GaBiSeO6 (space group P312), on the lattice of BiGaTeO6 by optB86b-vdW => theoretical lowest direct bandgap 1.369 eV
NaScSeTe (space group R3m) by rSCAN => theoretical lowest direct bandgap 1.627 eV
potassium hexafluoropalladate(IV) (K2PdF6) (space group P-3m1) by vdW-DF2 => theoretical lowest direct bandgap 1.745 eV
As2SSe2 (space group R-3m), -2.25% biaxial strain in the (0001) plane, other dimensions held by LDA => theoretical lowest direct bandgap 0.304 eV
Cs5AuBr4 (space group I4/mmm) by r²SCAN+D3(BJ)-ATM => theoretical lowest direct bandgap 3.066 eV
TiSnPtSe6 (space group P312) by HSE03 => theoretical lowest direct bandgap 0.908 eV
HfTl2Cl2Br4 (space group C2/m) by r2SCAN => theoretical lowest direct bandgap 3.576 eV
Ga5AlP4As2 (space group P3m1), +2% uniaxial strain along [11-20], other dimensions held by HSE06 => theoretical lowest direct bandgap 1.504 eV, strain energy per atom 3.784 meV atom⁻¹, uniaxial normal stress (compression negative) 2.755 GPa
tantalum pentoxide (Ta2O5) (space group Cmmm), +3.6% biaxial strain in the (100) plane, other dimensions held by r²SCAN+rVV10 => theoretical lowest direct bandgap 3.034 eV; vs experiment: unstrained Ta2O5 (Amm2): band gap 4.0 eV (powder, diffuse reflectance)
1T-tin diselenide (space group P-3m1) by HSE06+D3(BJ) => theoretical lowest direct bandgap 1.887 eV; vs experiment: smallest direct gap 1.62 eV (optical measurement)
BeCd3SeTe3 (space group P3m1) by r²SCAN50+SOC => theoretical lowest direct bandgap 3.344 eV
Zr3S2Se4 (space group R3), -1% uniaxial strain along [0001] by DD-RSH-CAM => theoretical lowest direct bandgap 1.914 eV
zinc telluride (ZnTe), +0.8% uniaxial strain along [111] by DD-r²SCANH => theoretical lowest direct bandgap 2.448 eV; vs experiment: unstrained ZnTe (sphalerite, F-43m): band gap 2.2 eV
wurtzite boron phosphide, +1.6% uniaxial strain along [0001] by vdW-DF3-opt2 => theoretical lowest direct bandgap 2.876 eV; vs experiment: BP (F-43m): smallest direct gap 4.25 eV (film, photo- and electroreflectance)
cadmium sulfide (CdS) (space group P63mc) by optB88-vdW => theoretical lowest direct bandgap 1.005 eV; vs experiment: CdS (sphalerite, F-43m): band gap 2.42 eV (298 K)
YAsO3 (space group R3m) by RS-DDH => theoretical lowest direct bandgap 6.895 eV
ZnHOF (space group R3m), started as Cm by evGW0@r²SCAN => theoretical lowest direct bandgap 6.609 eV
Al2InNP2 (space group I-4m2) by HSE06 => theoretical lowest direct bandgap 1.056 eV
WSrBa2O6 (space group I4/m) by LAK => theoretical lowest direct bandgap 3.481 eV
Ruddlesden–Popper Ti2Sr3O7 by HSE06 => theoretical lowest direct bandgap 3.765 eV
indium sulfide (In2S3) (space group R-3c) by WC => theoretical lowest direct bandgap 0.545 eV; vs experiment: In2S3 (β, I41/amd): smallest direct gap 2.0 eV (300 K, optical)
molybdenum trioxide-II, -0.75% uniaxial strain along [001] by HSE06 => theoretical lowest direct bandgap 4.272 eV; vs experiment: MoO3 (orthorhombic alpha-MoO3, Pnma): smallest direct gap 3.2 eV (nanostructure, diffuse reflectance spectroscopy)
BaCa3CdTe5 (space group Cm) by rev-vdW-DF2 => theoretical lowest direct bandgap 1.464 eV
chalcopyrite zinc tin phosphide (space group I-42d), -3% uniaxial strain along [110] by HSE06 => theoretical lowest direct bandgap 1.556 eV; vs experiment: unstrained ZnSnP2 (I-42d): band gap 1.69 eV (295 K, band-to-band photoluminescence)